MACE-MPA-0 (machine-learned potential) gives HfTiN2 in P-6m2 (-3% biaxial strain in the (11-20) plane, other dimensions held) an E_strain of 42.54 meV atom⁻¹ and a direction-averaged in-plane stress σip (positive for tension) of -23.02 GPa. Measurements on WMoS2Se2 (alloy, P63/mmc) find an optical gap of 1.74 eV (nanostructure, UV-Vis absorbance). r²SCAN+D3(BJ) gives WMoS2Se2 in Pm (-3% biaxial strain in the (001) plane) a calculated smallest direct gap of 1.464 eV.